First-principles data

r2SCAN run on vacancy-ordered double perovskite Rb2TiCl6 (Fm-3m) finished: calculated electronic band gap = 2.5 eV
PBEsol run on cadmoselite (CdSe), -3% biaxial strain in the (0001) plane finished: perpendicular strain ε_⊥ along the (0001) normal = 2.786 %
PET-MAD-S 1.6 (machine-learned potential) run on δ-TiH2 (Fm-3m), -1% biaxial strain in the (001) plane finished: strain energy = 0.246 meV/atom, mean in-plane stress σ_∥ (positive = tensile) = -0.667 GPa
PBEsol run on fcc Ag, -1.5% biaxial strain in the (001) plane (remark: doubtful: the k-mesh, or the interpolation on it, may be too coarse) finished: calculated density = 10.84 g/cm3, mean nearest-neighbour distance = 2.823 Å, shortest bond length from Ag to its first coordination sphere = 2.823 Å, perpendicular strain ε_⊥ along the (001) normal = 2.368 %; vs measured: unstrained Ag (Fm-3m): density 10.5 g/cm³ (bulk)
PET-OMAD-S (machine-learned potential) run on SrZn5 (P6/mmm, No. 191) (remark: without LO-TO splitting) finished: maximum zone-center phonon frequency (no LO-TO splitting) = 213 cm-1
PET-OMAD-S (machine-learned potential) run on AlB2-type B2Zr finished: atomic volume = 10 Å³/atom; vs measured: volume 10.18 Å³/atom (diffraction)
PBEsol run on CsCl-type SbIn (Pm-3m) finished: density of states N(E) averaged over approximately E_F ± 0.2 eV = 0.562 states/eV per atom, average band velocity magnitude at E_F = 12.05 10⁵ m/s, direction-averaged Drude plasma frequency = 9.836 eV, direction-averaged ρλ = 6.752 10⁻¹⁶ Ω m²
PET-OMAD-S (machine-learned potential) run on rock-salt MgS (Fm-3m) finished: atomic volume = 17 Å³/atom; vs measured: volume 17.61 Å³/atom (diffraction)
vdW-DF run on CO4Zr (I4_1/amd, No. 141) finished: atomic volume = 10 Å³/atom
r2SCAN run on hcp Mg (P63/mmc), -1.5% biaxial strain in the (0001) plane finished: in-plane ρ_0 × λ (⊥ c) = 11.51 10⁻¹⁶ Ω m², c-axis resistivity–mean free path product = 9.249 10⁻¹⁶ Ω m², strain energy = 3.170 meV/atom, mean in-plane stress σ_∥ (positive = tensile) = -1.247 GPa
LAK run on As2BGa (R3m, No. 160) finished: atomic volume = 19 Å³/atom
r2SCAN+rVV10 run on zinc-blende CdTe, at 1 GPa finished: hole effective mass (harmonic mean over directions) = 0.206 m₀; vs measured: CdTe (zincblende, F-43m) at ambient pressure: hole mass 0.66 m_e